Ta2VO6 (P42/mnm) / mBEEF (remark: not the ground state) / net magnetic moment 0.3 μB per atom
SrMg₅Se₆ (#12) / HSE12 / theoretical band gap 3.4 eV
TaPtSi (#62), biaxially strained by +0.75% in the (001) plane / HSE12 / density of states within about 0.4 eV of the Fermi level 0.350 states/eV per atom / energy relative to the unstrained cell 1.716 meV/atom / mean in-plane stress, positive in tension 2.638 GPa
C₄H₁₀N₂O₂ (#62), biaxially strained by +1.6% in the (100) plane / r2SCAN+D3(BJ) / volume 9 Å³ per atom [observed: unstrained C4H10N2O2 (Pnma): volume = 10.03 Å³/atom (293 K, diffraction)]